{"compound": "tetragonal BaTiO3", "space_group": "P4mm", "method": "HSE06+D3", "elastic constant C33 [GPa]": 160, "elastic constant C44 [GPa]": 107, "elastic constant C66 [GPa]": 142, "experimental value": "C33 162 GPa (single crystal, constant field), C44 54.9 GPa (tetragonal, single crystal, constant electric field), C66 113.12 GPa (tetragonal, single crystal, 298 K)"}
{"compound": "wurtzite-stannite copper cadmium germanium sulfide", "space_group": "Pmn21, #31", "method": "BLYP", "volume [Å³/atom]": 21.8, "experimental value": "volume 19.85 Å³/atom (diffraction)"}
{"compound": "AgCd2GaS4", "space_group": "Pmn21", "method": "LAK", "volume [Å³/atom]": 24.6, "experimental value": "volume 23.30 Å³/atom (293 K, diffraction)"}
{"compound": "cesium silver bismuth bromide double perovskite", "method": "PBE+D3", "highest phonon at Γ with LO-TO splitting [cm⁻¹]": 175}